## V₂PtS₄Se₂ (C2/m)
HSE06+D3(BJ) results
energy of formation: -0.8 eV/atom

## GaHg₂KTe₄ (I4̄2m)
DFT (LDA) results
remark: doubtful: it includes the strain energy of another functional's geometry
energy of formation: -0.3 eV/atom

## Al₂PtRu₂Ti (Cmmm)
optB88-vdW results
remark: doubtful: it includes the strain energy of another functional's geometry
energy of formation: -0.9 eV/atom

## RbNCO (R3m)
DFT-PBEsol results
energy of formation: -1.0 eV/atom

## Y₂MgO₄ (Cmce)
SevenNet-0 (machine-learned potential) results
energy of formation: -3.2 eV/atom

## Sn₂WNb₅ (P4̄m2)
DFT (LDA) results
remark: doubtful: it includes the strain energy of another functional's geometry
energy of formation: -0.2 eV/atom

## NbTa₂VC₄ (P4/mmm)
DFT-r2SCAN results
energy of formation: -0.7 eV/atom

## ThBaF₆ (Fm3̄m)
DFT-r2SCAN results
energy of formation: -4.2 eV/atom

## Al₂B₂P₃Sb (R3m)
SCAN results
remark: doubtful: it includes the strain energy of another functional's geometry
energy of formation: -0.2 eV/atom

## Ba2LiO3 (Immm)
GAM results
energy of formation: -1.8 eV/atom

## MgSc2Cd (P4/mmm)
PET-OMat-S (machine-learned potential) results
energy of formation: -0.2 eV/atom

## SnCu₅ (F4̄3m)
DFT (LDA) results
energy of formation: 0.1 eV/atom

## Sr3Sc4O9 (R-3m)
DFT-r2SCAN results
energy of formation: -3.5 eV/atom

## Ni₂TiCa (P4/mmm)
MS2 results
remark: doubtful: it includes the strain energy of another functional's geometry
energy of formation: -0.1 eV/atom

## Li2PbI4 (C2/m)
AM05 results
remark: doubtful: it includes the strain energy of another functional's geometry
energy of formation: -1.0 eV/atom

## Ti₂NbHfC₄ (Pmm2)
r2SCAN+SOC results
energy of formation: -1.0 eV/atom

## AlAgTaTi (Pmmm)
PET-MAD-S 1.6 (machine-learned potential) results
energy of formation: -0.1 eV/atom

## Y₂La₃Mg (P4/mmm)
vdW-DF2 results
energy of formation: 0.0 eV/atom

## SnTiMg₂O₆ (R3)
r2SCAN+D3(BJ) results
energy of formation: -2.8 eV/atom

## ZrGe2 (Fddd)
PET-OMAD-S (machine-learned potential) results
energy of formation: -0.6 eV/atom

## VZrS₃Se (P3m1)
DFT-HSE06 results
remark: doubtful: it includes the strain energy of another functional's geometry
energy of formation: -1.3 eV/atom

## GaCuSr (P6₃/mmc)
DFT-HSE06 results
energy of formation: -0.2 eV/atom

## LuSrO₄ (Cm)
WC results
energy of formation: -2.5 eV/atom

## Zn3Al (Cmmm)
AM05 results
energy of formation: 0.0 eV/atom

## Ag2PSe4 (I-42m)
SevenNet-l3i5 (machine-learned potential) results
remark: doubtful: it relaxed to a cell whose proportions differ from the given one's by over 8%
energy of formation: -0.1 eV/atom

## CrCuTe4 (P2/m)
PET-OMat-S (machine-learned potential) results
energy of formation: -0.1 eV/atom

## Pt5SnSi (P4/mmm)
vdW-DF results
energy of formation: -0.4 eV/atom

## CsPSO₂ (Immm)
r2SCAN+D3(BJ) results
remark: doubtful: it includes the strain energy of another functional's geometry
energy of formation: -1.7 eV/atom

## Sr3GaO (Pm-3m)
DFT (LDA) results
energy of formation: -1.5 eV/atom

## CaKI₂Br (P1)
r2SCAN+rVV10 results
energy of formation: -2.1 eV/atom

## BiCa₂I (R3̄m)
optB88-vdW results
energy of formation: -1.4 eV/atom

## Sc₂Co (I4/mcm)
DFT-HSE06 results
energy of formation: -0.1 eV/atom
measured: formation enthalpy -80.09 kJ/mol (powder, direct synthesis calorimetry)